Compound	Symmetry	System	Functional	Remark	Result	measured
trigonal NbMo$_3$SSe$_7$	P3m1	(0001) in-plane biaxial strain of +1.6%	OFR2	-	N(E) within ~0.4 eV of E$_F$ 0.231 states/eV per atom	-
CrRh2S4	Fd-3m	-	r2SCAN meta-GGA	-	net magnetization 0.0 μB/atom	-
cubic Ba$_2$UCrO$_6$	Fm-3m	-	TPSSh	-	largest atomic spin magnetic moment 2.739 μ_B	-
monoclinic CoNiAlSi$_2$	Pm	-	HSE12s	doubtful: it includes the strain energy of another functional's geometry	energy per atom referenced to the P2/c atomic arrangement 2.594 meV per atom	-
trigonal Mo$_2$TaSe$_2$Te$_4$	P3m1	-	DFT-LDA	-	N(E) within ~0.2 eV of E$_F$ 0.485 states/eV per atom	-
monoclinic Al$_4$S$_3$Se$_2$Te	Cm	-	rev-vdW-DF2	-	atomic volume 21 Å³ per atom	-
ramsdellite titanium dioxide	Pnma	uniaxial strain ε = +1.2% along [001]	HSE06 hybrid DFT	-	atomic volume 11 Å³ per atom	unstrained TiO2 (Pnma): volume 11.43 Å³/atom (diffraction)
hexagonal ZrO	P-62m	-	GGA-PBEsol	-	atomic volume 13 Å³ per atom	ZrO (Fm-3m): volume 12.33 Å³/atom (diffraction)
RuNi5	Amm2	+3.6% biaxial strain in the (010) plane, other dimensions held	r2SCAN meta-GGA	-	N(E) within ~0.2 eV of E$_F$ 1.210 states/eV per atom; spin polarisation near the Fermi level -58.03 %; largest atomic spin magnetic moment 1.174 μ_B	-
tetragonal FeIn$_2$S$_4$ (iron indium sulfide)	I-4	-	r2SCAN meta-GGA	-	atomic volume 24 Å³ per atom	-
Ta3NbW2C3	P3m1	-	GGA-PBEsol	-	N(E) within ~0.2 eV of E$_F$ 0.350 states/eV per atom; Voigt–Reuss–Hill shear modulus 155.0 GPa; Young's modulus (Voigt–Reuss–Hill average) 393.3 GPa; single-crystal elastic constant C11 512.9 GPa; single-crystal elastic constant C12 155.0 GPa; single-crystal elastic constant C13 174.2 GPa	-
YAP (yttrium orthoaluminate)	-	(100) in-plane biaxial strain of +1%	HSE06 hybrid DFT	-	theoretical minimum direct band gap 7.274 eV	-
tetragonal Pd$_5$Mn$_2$Sb	I4/mmm	-	DFT-LDA	-	net magnetization 0.0 μB/atom	-
trigonal Ga$_2$Al$_4$AsBi$_5$	P3m1	(11-20) in-plane biaxial strain of +1%	GGA-PBEsol	-	cell length a 4.438 Å; c lattice constant 21.77 Å; ρ 6.169 g cm⁻³; mean nearest-neighbour (NN) spacing 2.678 Å; shortest center-to-vertex distance in the As coordination polyhedron 2.488 Å; longest As–X distance (X = first-shell neighbor) 2.650 Å	-
trigonal Ru$_2$Si$_3$ (ruthenium sesquisilicide)	P-3m1	-	HSE06 hybrid DFT	-	N(E) within ~0.2 eV of E$_F$ 0.401 states/eV per atom	-
hexagonal TiPdNiAl	P-6m2	-	PET-OMat-S (machine-learned potential)	-	bulk modulus 148 GPa	-
trigonal CoPtPd$_2$Si$_5$	P3m1	uniaxial strain ε = -3% along [0001]	HSE06 hybrid DFT	-	N(E) within ~0.2 eV of E$_F$ 0.298 states/eV per atom; elastic strain energy 5.248 meV per atom; uniaxial normal stress (compression negative) -3.612 GPa	-
WMo2Ni	R-3m	-	GGA-PBEsol	-	softest optical mode frequency at q = 0 (negative if unstable) -29.40 cm-1	-
Cu6ZnO8	Fm-3m	-	r2SCAN meta-GGA	-	theoretical band gap 0.0 eV	-
Sr3Ru2O7	I4/mmm	-2% biaxial strain in the (110) plane	r2SCAN meta-GGA	-	net magnetization 0.3 μB/atom	-
Sr2AuAl	Amm2	-	HSE06 hybrid DFT	without LO-TO splitting	highest-frequency Γ mode without LO–TO splitting 269 cm-1	-
rhombohedral Ag$_3$AuSe$_2$	R32	-	SCAN	doubtful: it includes the strain energy of another functional's geometry	formation energy from the elements -0.1 eV per atom	Ag3AuSe2 (I4132): formation enthalpy -77 kJ/mol (at 298 K, by galvanic cell measurements)
tetragonal CsHI$_2$	I4/mcm	uniaxial strain ε = -1.5% along [100]	HSE06 hybrid DFT	-	atomic volume 44 Å³ per atom	-
monoclinic Ni$_4$AuSn	C2/m	-	SevenNet-0 (machine-learned potential)	-	formation energy from the elements -0.1 eV per atom	-